Task: estimate the rVV10 result for TiMoS2TeSe (P3m1) (1 + 1 superlattice).
Answer: mean atomic volume 22 Å3/atom

Q: What does DFT-r2SCAN give for rhombohedral Cu₃Ni₃Li₂ (No. 166) (2 + 2 superlattice)?
A: The mean atomic volume is 11 Å3/atom.

Task: estimate the DFT-r2SCAN result for cubic tantalum(IV) carbide.
Answer: mean atomic volume 11 Å3/atom
Experimentally, it has a volume of 11.04 Å³/atom (diffraction).

Q: What does DFT-r2SCAN give for monoclinic Al₂Ga₂Se₃STe₂ (No. 8) (1 + 1 superlattice)?
A: The mean atomic volume is 28 Å3/atom.